Chevrel-phase Mo3S4: theory against experiment

Superconducting temperature
- calculated, isotropic Eliashberg theory in r2SCAN: 16.4 K
- calculated, r2SCAN, by McMillan's formula: 16 K
- calculated, r2SCAN, by Allen and Dynes formula: 17 K
- calculated, r²SCAN: 16 K
- measured: 1.85 K (Mo6PbS8 type)

Volume
- calculated, MACE-MPA-0 (machine-learned potential): 19.48 Å³/atom
- calculated, PBEsol: 18.65 Å³/atom
- calculated, GAM: 19.39 Å³/atom
- calculated, SOGGA: 18.4 Å³/atom
- calculated, CHGNet 0.3.0 (machine-learned potential): 19.91 Å³/atom
- calculated, PET-MAD-S 1.6 (machine-learned potential): 19.46 Å³/atom
- calculated, r2SCAN+rVV10: 18.97 Å³/atom
- calculated, BEEF-vdW: 19.56 Å³/atom
- calculated, r²SCAN: 19.3 Å³/atom
- measured: 18.99 Å³/atom (diffraction)

Band gap
- calculated, r²SCAN: 0.00 eV
- calculated, AM05: 0.00 eV
- calculated, LAK: 0.00 eV
- calculated, HSE06: 0.00 eV
- calculated, PBEsol: 0.00 eV
- calculated, HSEsol: 0.00 eV
- calculated, SOGGA: 0.00 eV
- calculated, GAM: 0.00 eV
- calculated, BEEF-vdW: 0.00 eV
- calculated, r2SCAN+rVV10: 0.00 eV
- calculated, WC: 0.00 eV
- calculated, LDA: 0.00 eV
- measured: 0 eV (Mo6PbS8 type, a metal, no gap)